Computed values

tetragonal Na₂Mg₂SbBi in P4mm by PET-OMat-S (machine-learned potential) => bulk modulus 25 GPa
MgNdCo2P2 in P-3m1 by SevenNet-l3i5 (machine-learned potential) => bulk modulus 118 GPa
rhombohedral Ga₂Al₃As₄P in R3m by DFT-PBEsol => bulk modulus 74 GPa
tetragonal TiCuAl₂ in P4mm by PET-OMat-S (machine-learned potential) => bulk modulus 111 GPa
orthorhombic Ga₂Al₂As₃P in Cmm2 by PET-OMAD-S (machine-learned potential) => bulk modulus 69 GPa
tetragonal Cs₂SI₄Br₂ in I4/mmm by DFT-PBEsol => bulk modulus 12 GPa
tetragonal In₃GaAl₂As₆ in P-4m2 by PET-OMAD-S+D3(BJ) (machine-learned potential) => bulk modulus 64 GPa
tetragonal MoNiCu in I4mm by DFT-HSE06 => bulk modulus 207 GPa
monoclinic P₂Te₃ in C2/m by rVV10 => bulk modulus 28 GPa
CuCd2As2O8 in P-1 by MACE-MPA-0 (machine-learned potential) => bulk modulus 57 GPa
rhombohedral trititanium tetranitride in R-3m by DFT (LDA) => bulk modulus 249 GPa [experimental value: Ti3N4 (I-43d): bulk modulus = 290 GPa (X-ray P-V equation of state in a diamond anvil cell)]
Sn4SSe7 in P3m1 by rVV10 => bulk modulus 35 GPa